Simulation summary

* rhombohedral C<sub>3</sub>H<sub>12</sub>AlN [R3m, #160], fixed C<sub>3</sub>H<sub>12</sub>GaN cell: HSE06+D3(BJ) theoretical minimum direct band gap 6.771 eV, m<sub>h</sub>* (harmonic average over directions) 3.324 m0
* monoclinic germanium(IV) oxide (GeO<sub>2</sub>) [C2/m, #12], +0.5% [001] uniaxial strain: DD-RSH-CAM+SOC theoretical minimum direct band gap 9.433 eV; vs experiment: unstrained GeO2 (rutile, P42/mnm): band gap = 4.68 eV
* monoclinic Ga<sub>4</sub>Te<sub>2</sub>SeS [Pm, #6], +1% [010] uniaxial strain: rev-vdW-DF2 (remark: doubtful: the cells may differ in a second way, such as a distortion that only some of them made, so their differences needn't come from the stated change) theoretical minimum direct band gap 0.180 eV
* vacancy-ordered double perovskite rubidium hexachlorostannate(IV) [Fm-3m, #225], fixed Cs<sub>2</sub>SnCl<sub>6</sub> cell: HSE03 theoretical minimum direct band gap 3.752 eV; vs experiment: unstrained Rb2SnCl6 (Fm-3m): optical gap = 4.42 eV (powder, diffuse reflectance)
* Sn3SiS4Se4 [P2/m]: PBE0 theoretical minimum direct band gap 2.424 eV
* trigonal PbMg<sub>2</sub>Cl<sub>6</sub> [P-31m, #162]: HSE theoretical minimum direct band gap 5.305 eV
* rhombohedral InBiSe<sub>2</sub> [R3m, #160]: HSE theoretical minimum direct band gap 0.618 eV, m<sub>h</sub>* (harmonic average over directions) 0.267 m0
* tetragonal Rb<sub>2</sub>GeBr<sub>2</sub>I<sub>2</sub> [I4/mmm, #139], +1% equibiaxial strain in (001): LAK theoretical minimum direct band gap 1.636 eV
* rhombohedral barium metasilicate (BaSiO<sub>3</sub>) [R-3m, #166], -0.75% equibiaxial strain in (0001): r²SCAN theoretical minimum direct band gap 4.729 eV
* monoclinic CdTiSi<sub>2</sub>O<sub>7</sub> [C2, #5], fixed CdZrSi<sub>2</sub>O<sub>7</sub> cell: GW (G0W0 from HSE06) theoretical minimum direct band gap 5.192 eV, median of the optical transition energies 10.82 eV
* trigonal Al<sub>6</sub>NP<sub>4</sub>As [P3m1, #156]: sX-LDA theoretical minimum direct band gap 0.553 eV
* monoclinic K<sub>2</sub>Sn<sub>2</sub>O<sub>5</sub> [C2/m, #12]: HSE theoretical minimum direct band gap 2.941 eV
* Sc4N2Te3 [Pnma], +1.5% uniaxial strain along [100]: HSE theoretical minimum direct band gap 1.733 eV, energy relative to the unstrained structure 1.415 meV atom⁻¹, tension-positive uniaxial stress 1.334 GPa
* trigonal MgHg<sub>7</sub>S<sub>4</sub>Se<sub>4</sub> [P3m1, #156]: r2SCANh theoretical minimum direct band gap 0.202 eV
* zircon-type scandium(III) phosphate: mBJ theoretical minimum direct band gap 5.885 eV
* trigonal Mg<sub>2</sub>Al<sub>2</sub>Se<sub>5</sub> [P-3m1, #164], at p = 3 GPa: HSE06+D3 theoretical minimum direct band gap 2.443 eV, m<sub>h</sub>* (harmonic average over directions) 0.636 m0